Computed values

C$_{16}$H$_4$I$_4$N$_4$ (#2) by r²SCAN+D3(BJ) → calculated VBM–CBM gap 1.44 eV
V$_2$CdCaO$_7$ (#5) by r²SCAN+D3(BJ)-ATM → heat of formation -2.60 eV atom⁻¹
PbSb$_2$S$_4$ (#166) by DFT (LDA) → calculated VBM–CBM gap 0.48 eV [observed: PbSb2S4 (zinkenite, F5_6 orthorhombic, Pnma): band gap = 1.13 eV (300 K, photoconductivity spectra)]
Co$_3$Ni (#129) by MS2 → net magnetization 1.46 μ_B/atom
AuCu3-type uranium trialuminide, +1.5% axial strain in the [001] direction by DFT-PBEsol (remark: not the ground state) → net magnetization 0.56 μ_B/atom
C$_{22}$H$_{15}$F$_2$O$_6$P (#1) by DD-RSH-CAM → calculated minimum direct energy gap 6.404 eV
Al$_2$ZnGeO$_6$ (#187) by DFT-PBEsol → heat of formation -2.06 eV atom⁻¹
Ba$_4$AsS$_3$ (#221) by DFT (r2SCAN) → atomic volume 34.1 A^3/atom
C$_2$H$_6$Hg (#14), cell parameters taken from C$_2$H$_6$Zn by HSE06+BSE → E$_b$ (lowest direct exciton) 1.083 eV, first bright exciton energy E$_X$ 4.355 eV, refractive index at λ = 589 nm from the Bethe–Salpeter equation 2.021
Ag2Zn2AlGaTe6 (P1) by PET-OMAD-S+D3(BJ) (machine-learned potential) → lowest optical phonon frequency at Γ (imaginary shown as negative) 25.10 cm-1
Co3Ni2Cu (P4mm) by DFT (r2SCAN) → net magnetization 1.14 μ_B/atom
MoW$_5$Ta (#42), (001)-plane biaxial strain: -1.5% by hybrid DFT (HSE06) → average DOS within approximately ±0.2 eV of the Fermi level 0.328 states/eV per atom, energy difference ΔE with respect to the unstrained lattice 11.67 meV per atom, average in-plane stress (tensile positive) -8.015 GPa
Pt4Ru5 (I4/mmm) by mBEEF (remark: doubtful: the k-mesh, or the interpolation on it, may be too coarse) → average DOS within approximately ±0.2 eV of the Fermi level 1.126 states/eV per atom
YRu4Si6 (I-42m), -4.5% uniaxial strain along [110], other dimensions held by DFT-PBEsol → calculated VBM–CBM gap 0.00 eV
Hf3S4SeTe (P3m1), -0.8% biaxial strain in the (0001) plane by r²SCAN+D3(BJ) → atomic volume 23.6 A^3/atom
CrCsS$_2$ (#71), antiferromagnetic order between adjacent (100) planes by DFT (r2SCAN) → largest local magnetic moment (spin contribution) 2.406 Bohr magnetons, energy relative to the FM-initialized state -47.28 meV per Cr atom
Mg4CoCu3 (P4/mmm) by hybrid DFT (HSE06) → calculated VBM–CBM gap 0.00 eV
NbTaI$_6$Br$_2$ (#5), +1.5% axial strain in the [010] direction by SG4 → m$_e$* 1.76 m_e
Ag2AuTe2 (C2/m, no. 12), biaxially strained by -1.2% in the (010) plane by DFT-PBEsol → cell length a 11.53 Å, lattice parameter b 5.016 Å, unit-cell parameter c 9.078 Å, ρ$_{calc}$ 9.705 g/cm3, mean nearest-neighbour distance 2.743 Å, minimum distance from Au to its nearest neighbors 2.692 Å
calcium orthostannate (#62) by hybrid DFT (HSE06) → calculated VBM–CBM gap 4.09 eV [observed: Ca2SnO4 (Pbam): band gap = 5.05 eV]
Sn$_2$Rh (#70) by DFT-PBEsol → average DOS within approximately ±0.4 eV of the Fermi level 0.447 states/eV per atom
LiIO3 (P63), +1% uniaxial strain along [0001] by DFT (LDA) → atomic volume 12.2 A^3/atom [observed: unstrained LiIO3 (P63): volume = 13.44 Å³/atom (diffraction)]
SOI$_2$ (#11) by r²SCAN+D3(BJ) → m$_e$* 1.03 m_e
BaCu2GaS4 (I-42m) by SevenNet-0 (machine-learned potential) → C$_{44}$ 18.05 GPa, Voigt-Reuss-Hill Poisson ratio ν$_{VRH}$ 0.364, speed of sound (longitudinal, polycrystalline) 4.047 km/s, S-wave velocity of the polycrystalline material 1.870 km/s, Θ$_D$ (elastic) 224.6 K